DFT results

According to r2SCAN, ordered Zn₀.₂₅Cd₀.₇₅S₀.₂₅Te₀.₇₅ in No. 8 has a volume per atom of 30.8 Å³/atom. According to PET-OMAD-S+D3(BJ) (machine-learned potential), the bismuth thallium selenide BiTlSe₃ in No. 160 has a volume per atom of 25.3 Å³/atom. According to PET-OMat-S (machine-learned potential), rutile GeO₂ (uniaxial strain ∥ [110]: +2%) has a volume per atom of 9.9 Å³/atom. Experimentally, unstrained GeO2 (P42/mnm) has a volume of 9.26 Å³/atom (diffraction). At the SevenNet-0 (machine-learned potential) level, ordered Mn₂FeSi₁.₅Ge₁.₅ in No. 44 shows a volume per atom of 14.3 Å³/atom.